First-principles data

Within optPBE-vdW, HfAuAgZn in Imm2 is found to have a volume per atom of 17.9 Å³/atom. Within DFT (PBEsol), Cd4HgS5 in I-4m2 is found to have a volume per atom of 24.8 Å³/atom. Within MS1, Zn2Mg2SeTe3 in R3m is found to have a volume per atom of 29.5 Å³/atom. Within r2SCAN+D3(BJ), tetragonal bismuth(III) oxychloride in P4/nmm is found to have a volume per atom of 18.6 Å³/atom. In the lab, it shows a volume of 18.49 Å³/atom (293 K, diffraction).